Ca<sub>4</sub>HgPb<sub>2</sub> (R-3m, rhombohedral) by PBEsol => formation energy -0.60 eV atom⁻¹
MnRuFeAl (F-43m) by r2SCAN (remark: not the ground state; doubtful) => formation energy -0.18 eV atom⁻¹
AlGa<sub>4</sub>Sb<sub>3</sub>As<sub>2</sub> (R3m, rhombohedral) by PET-OMat-S (machine-learned potential) => formation energy -0.20 eV atom⁻¹
NbSnO<sub>4</sub> (Cmmm, orthorhombic) by PBEsol => formation energy -2.19 eV atom⁻¹
Cd<sub>2</sub>BO<sub>3</sub>F (R-3c, rhombohedral) by HSE06 => formation energy -1.86 eV atom⁻¹
CrNi<sub>2</sub> (Pnma, orthorhombic) by MACE-MPA-0 (machine-learned potential) => formation energy 0.04 eV atom⁻¹
HfSn<sub>2</sub>S<sub>4</sub>Se<sub>2</sub> (P-3m1, trigonal) by TM (remark: doubtful: it includes the strain energy of another functional's geometry) => formation energy -0.89 eV atom⁻¹
Li3AsO4 (P-43n) by PBEsol => formation energy -1.83 eV atom⁻¹ [experimental value: Li3AsO4 (Pmn21): formation enthalpy = -2.205 eV/atom (298 K, Barin's thermochemical tables)]
Hg<sub>4</sub>S<sub>3</sub>Te (Pm, monoclinic) by PBEsol => formation energy -0.16 eV atom⁻¹
Ag<sub>2</sub>CuAsTe<sub>4</sub> (I-4, tetragonal) by r2SCAN => formation energy -0.03 eV atom⁻¹
InCuSe (R-3m, rhombohedral) by r2SCAN => formation energy -0.02 eV atom⁻¹
CuNb<sub>2</sub>O<sub>6</sub> (P4<sub>2</sub>/mnm, tetragonal) by PBEsol => formation energy -2.18 eV atom⁻¹
HfReSe<sub>3</sub>Te (Pm, monoclinic) by r2SCAN (remark: doubtful: it includes the strain energy of another functional's geometry) => formation energy -0.65 eV atom⁻¹
Sc<sub>2</sub>Co<sub>9</sub>Ga (P4/mmm, tetragonal) by LDA (remark: doubtful) => formation energy -0.11 eV atom⁻¹
Na<sub>2</sub>O (Pnma, orthorhombic) by r2SCAN => formation energy -1.35 eV atom⁻¹ [experimental value: Na2O (Fm-3m): formation enthalpy = -418 kJ/mol (298 K, NIST-JANAF thermochemical tables)]
Tl<sub>4</sub>SiC<sub>4</sub> (P6<sub>3</sub>mc, hexagonal) by r2SCAN => formation energy 1.36 eV atom⁻¹
AuAgBr<sub>6</sub> (P312, trigonal) by AM05 (remark: doubtful: it includes the strain energy of another functional's geometry) => formation energy -0.08 eV atom⁻¹
Ni<sub>2</sub>Co<sub>3</sub>Pd<sub>2</sub> (C2/m, monoclinic) by PBEsol => formation energy 0.06 eV atom⁻¹
Sr<sub>2</sub>HfTiSe<sub>6</sub> (P4mm, tetragonal) by PBEsol => formation energy -1.37 eV atom⁻¹
Sb<sub>2</sub>Te<sub>3</sub> (I4<sub>1</sub>md, tetragonal) by r2SCAN (remark: doubtful: it relaxed to a cell whose proportions differ from the given one's by over 8%) => formation energy 0.06 eV atom⁻¹ [experimental value: Sb2Te3 (R-3m): formation enthalpy = -59.05 kJ/mol (powder, 298 K, EMF with glycerol electrolyte)]
RbAg2TlSe2 (P-3m1), P-3m1 order with 62% unlike pairs by HSE06 => formation energy -0.55 eV atom⁻¹
LuMn2Sn2 (I4/mmm) by SCAN+rVV10 (remark: not the ground state; doubtful: it includes the strain energy of another functional's geometry) => formation energy -0.23 eV atom⁻¹
Mn<sub>2</sub>Ga<sub>2</sub>Se<sub>5</sub> (P-3m1, trigonal) by rVV10 (remark: not the ground state) => formation energy -0.44 eV atom⁻¹
RbRaF<sub>6</sub> (P-3, trigonal) by r²SCAN+SOC => formation energy -2.20 eV atom⁻¹